DFT results

When CoPO4 (No. 62) is calculated with r²SCAN+U, the formation energy is -1.90 eV atom⁻¹. We ran G0W0 from HSE06 with spin-orbit coupling on rhombohedral Sb2Te3 (No. 166) and found that its E_inv (G0W0, negative for inverted bands) is -0.18 eV and its G0W0 class margin is 0.18 eV. We ran r2SCAN meta-GGA on CuCaGe3 (No. 65) and found that its mean atomic volume is 19.2 Å³ per atom. We ran r²SCAN+rVV10 on MoMn3AlAs4 (Cm) (remark: the magnetic order is undecided) and found that its site magnetic moment (max.) is 4.05 μB, its saturation magnetization is 0.00 T, its magnitude of the spin polarisation P at the Fermi energy is 0.00 % and its energy by which FM order is favored over the best competing order is -48 meV per magnetic atom. We ran r2SCAN meta-GGA on IrFeO3 (No. 194) and found that its net magnetization after relaxing the spin orientations is 0.00 T and its m_net per magnetic atom (spins free to rotate) is 0.00 μB. When Zr3GeO8 (No. 215) is calculated with HSE06 hybrid DFT, the mean atomic volume is 10.7 Å³ per atom. Experiment gives Zr3GeO8 (I-42m) a volume of 10.91 Å³/atom (diffraction). When Cs3SrPtBi (Pmn21) is calculated with r²SCAN+rVV10, the net magnetization is 0.00 Bohr magnetons per atom. When CuSiO3 (No. 62) (start: r²SCAN) is calculated with DFT (r²SCAN), the band gap of the r2SCAN starting point for G0W0 is 1.62 eV. When the (100) face of SbAs (No. 55) is calculated with r²SCAN+rVV10, the γ_surf is 0.24 J/m². We ran r2SCAN meta-GGA on the (101) face of Nb4RhBa3O15 (No. 127) and found that its γ_surf is 1.01 J/m². We ran r2SCAN meta-GGA on the (0001) face of Be2W2C3 (No. 194) and found that its E_vac − E_F is 3.43 eV. When HfCu2O4 (No. 13) is calculated with r2SCAN meta-GGA, the D_calc is 7.45 g cm⁻³, the energy relative to competing phases is 176 meV/atom and the E_coh is 5.54 eV atom⁻¹.